| compound | symmetry | case | method | remark | result | observed |
|---|---|---|---|---|---|---|
| L12 FeNi₃ | Pm3̄m, No. 221 | +1.5% uniaxial strain along [111] | MACE-MPA-0 (machine-learned potential) | - | energy relative to the unstrained cell 2.495 meV/atom; uniaxial stress, positive in tension 4.749 GPa | - |
| Ba1 K2 S2 | P3̄m1, No. 164 | on the lattice of BaAg2S2 | PET-OMAD-S+D3(BJ) (machine-learned potential) | - | elastic constant C11 107.0 GPa; elastic constant C12 118.2 GPa; elastic constant C13 112.2 GPa; elastic constant C33 102.0 GPa; elastic constant C44 24.84 GPa | - |
| Al1 As1 In1 P1 | P3m1, No. 156 | +1% biaxial strain in the (0001) plane, other dimensions held | SevenNet-0+D3(BJ) (machine-learned potential) | - | energy relative to the unstrained cell 2.264 meV/atom; mean in-plane stress, positive in tension 1.472 GPa | - |
| WTe₂ (tungsten telluride) | Pmn2₁, No. 31 | +1% uniaxial strain along [010] | PBE+D3(BJ) | - | volume 24.8 Å³ per atom | - |
| bulk Janus 3R-MoSSe | - | -1% biaxial strain in the (0001) plane | PBE+D3(BJ) | - | strain normal to the (0001) plane 0.577 % | - |
| Cd1 In1 O4 Sc1 | R3m, No. 160 | - | LDA | - | volume 13.2 Å³ per atom | - |
| Na3LiCl4 | P-43m | - | PBE | - | bulk modulus 18 GPa | - |
| Mg1 O2 Sn1 | P4mm, No. 99 | on the lattice of CdSnO2 | rev-vdW-DF2 | - | hole mass (harmonic mean over directions) 1.164 m_e | - |
| Y4AgHg2Ga | R-3m | - | PBEsol | - | bulk modulus 74 GPa | - |
| MoLi7 | Fm-3m | - | PET-OMat-S (machine-learned potential) | without LO-TO splitting | highest zone-center phonon frequency 392 cm⁻¹ | - |
| Hg1 S2 Zn1 | P3m1, No. 156 | -3% uniaxial strain along [11-20] | PBEsol | - | volume 21.9 Å³ per atom | - |
| N3 V2 W1 | P6̄2c, No. 190 | - | PBEsol | doubtful | density of states within about 0.4 eV of the Fermi level 0.362 states/eV per atom | - |
| O6 Pb2 Sb1 Sc1 | P4/mmm, No. 123 | +3.6% biaxial strain in the (100) plane | r2SCAN | - | volume 14.0 Å³ per atom | - |
| rock-salt strontium selenide | Fm3̄m, No. 225 | - | r2SCAN | - | mean electronic relative permittivity 4.690; long-wavelength refractive index (mean over directions) 2.166; birefringence (extraordinary less ordinary index) 0.000 | electronic permittivity 4.8 (rock-salt), refractive index 2.22 (at 589 nm) |
| KGaHg2 | F-43m | - | PBEsol | - | density of states within about 0.2 eV of the Fermi level 0.423 states/eV per atom; mean Fermi velocity 8.749 10⁵ m/s; elastic constant C11 31.37 GPa; elastic constant C12 26.40 GPa; elastic constant C44 -4.86 GPa | - |
| Pb3 S1 Te2 | I4/mmm, No. 139 | +1.6% biaxial strain in the (001) plane, other dimensions held | PET-OMat-S (machine-learned potential) | - | energy relative to the unstrained cell 5.517 meV/atom; mean in-plane stress, positive in tension 1.591 GPa | - |
| LaBiFe2O6 | R32 | - | r2SCAN | - | density of states within about 0.2 eV of the Fermi level 0.337 states/eV per atom; spin polarisation near the Fermi level -35.04 %; largest spin moment on one atom 3.747 μB | - |
| příbramite (copper antimony diselenide) | - | -2.4% biaxial strain in the (010) plane | PET-MAD-S 1.6 (machine-learned potential) | - | volume 23.5 Å³ per atom | - |
| Bi1 Ge1 Sb1 Te4 | - | isolated sheet, +1% biaxial strain in its plane | PBE | doubtful | ionization potential 4.71 eV | - |
| Hf3 O8 Sn1 | P3m1, No. 156 | -1% biaxial strain in the (10-10) plane | HSE06@PBE | - | computed band gap 5.56 eV | - |
| Ta2O5 | Cmmm | +0.8% biaxial strain in the (001) plane | PET-OMAD-S (machine-learned potential) | - | lowest optical phonon at the zone centre (negative if imaginary) 37.48 cm⁻¹ | - |
| SiGe | Cm | - | Tersoff (force field) | - | shear modulus (Hill average) 55.78 GPa; Young's modulus (Hill average) 137.7 GPa | - |
| BaSnO₃ (barium tin oxide) | R32, No. 155 | - | PBE | doubtful | hole mass (harmonic mean over directions) 2.581 m_e | - |
| B2 TiRu | Pm-3m | - | AM05 | - | density of states within about 0.2 eV of the Fermi level 0.253 states/eV per atom; mean Fermi velocity 7.375 10⁵ m/s; shear modulus (Hill average) 118.9 GPa; Young's modulus (Hill average) 305.6 GPa; elastic constant C11 456.9 GPa; elastic constant C12 126.8 GPa | - |
| O8 Ti3 W1 | Cm, No. 8 | -0.8% biaxial strain in the (001) plane | LDA | - | density of states within about 0.4 eV of the Fermi level 0.218 states/eV per atom; energy relative to the unstrained cell 1.950 meV/atom; mean in-plane stress, positive in tension -3.038 GPa | - |
| cubic CaTiO3 | Pm-3m | - | PBE | - | volume 11.7 Å³ per atom | CaTiO3 (Pnma): volume 11.18 Å³/atom (298 K, diffraction) |
| H3 I1 Li4 O3 | P2₁/m, No. 11 | on the lattice of Li4H3O3Br | PBE | - | mean distance to the nearest neighbour 1.466 Å; mean distance from the I site to its 7 nearest neighbours 2.723 Å | - |
| Al1 Ga1 O3 | R32, No. 155 | - | SevenNet-l3i5 (machine-learned potential) | - | lowest optical phonon at the zone centre (negative if imaginary) 175.5 cm⁻¹ | - |
| PbSi5C6 | P3m1 | -3.6% biaxial strain in the (0001) plane | LDA | - | energy relative to the unstrained cell 51.87 meV/atom; mean in-plane stress, positive in tension -21.92 GPa | - |
| Nb1 O6 Pb2 Ru1 | P4/mmm, No. 123 | +2% biaxial strain in the (001) plane, other dimensions held | PBE | - | density of states within about 0.2 eV of the Fermi level 0.298 states/eV per atom; spin polarisation near the Fermi level -57.21 %; largest spin moment on one atom 0.864 μB; energy relative to the unstrained cell 12.13 meV/atom; mean in-plane stress, positive in tension 7.362 GPa | - |
| Mg1 O2 Zn1 | P6̄m2, No. 187 | - | MACE-MPA-0 (machine-learned potential) | - | elastic constant C44 82.27 GPa | - |
| Br1 Cl1 Cu1 | Imm2, No. 44 | - | rev-vdW-DF2 | - | density 3.841 g/cm³; mean distance to the nearest neighbour 2.311 Å; lattice constant a 3.363 Å; lattice constant b 3.866 Å; lattice constant c 11.89 Å; mean distance from the Cu site to its 4 nearest neighbours 2.333 Å | - |